| crystal | symmetry | theory | result | observed |
|---|---|---|---|---|
| ReFeCoO6 | P42nm | r2SCAN+U | largest atomic magnetic moment 3.94 μ_B; net magnetization 0.00 T; E(lowest non-FM order) − E(FM) -34.9 meV per magnetic atom | - |
| strontium metasilicate | Cm | PBE | atomic volume 15.3 Å^3/atom | SrSiO3 (C2/c): volume = 14.92 Å³/atom (293 K, diffraction) |
| CdCaSb2 | P21/m | r2SCAN+rVV10 | ΔEf -0.62 eV/atom | - |
| Hf2AgCd | P4/nmm | r2SCAN | bulk modulus 105 GPa | - |